Simulation summary

According to PBE, SnGeO4 (Cmmm) (+3.6% shear strain between [001] and [010]) (remark: without LO-TO splitting) has a top optical phonon of 728 cm-1.
At the rSCAN level, Rb2PdC2 (P-3m1) (remark: doubtful) shows a hole mass (harmonic mean over directions) of 0.690 m_e.
According to r2SCAN+rVV10, lutetium oxychloride (LuOCl) (P4/nmm) has a mean electron mass of 0.85 m_e.
According to PBE, ScGa2AlO6 (R3) has a calculated band gap of 3.57 eV.
According to PBEsol, Mo3Fe3Sn2 (R-3m) has a volume of 14.6 Å³/atom.
According to PBEsol, lanthanum niobate (LaNbO4) (P-4m2) (on the lattice of YNbO4) has a calculated band gap of 1.08 eV. In the lab, unstrained LaNbO4 (monoclinic fergusonite, C2/c) shows a band gap of 4.35 eV (powder, UV-vis diffuse reflectance).
At the PET-OMat-S (machine-learned potential) level, Ru2Ni (P-62m) shows a volume of 12.9 Å³/atom.
According to RPBE, rock salt lead(II) telluride (Fm-3m) (at 1 GPa) has a calculated band gap of 0.87 eV. Experiment gives PbTe (Fm-3m) at ambient pressure a band gap of 0.31 eV (direct).
According to PBE, W7Ta (P-4m2) has a volume of 16.5 Å³/atom.
According to PBE+D3(BJ)-ATM, MoSi2-type Au2Al (at 16 GPa) has a volume of 15.0 Å³/atom.
At the LDA level, Li3Cd (Fm-3m) (on the lattice of Li3Au) shows an elastic constant C44 of 30.06 GPa and a Poisson's ratio (Hill average) of 0.366.
According to SevenNet-0 (machine-learned potential), La2PbTiO6 (R-3) has an energy of formation of -2.85 eV/atom.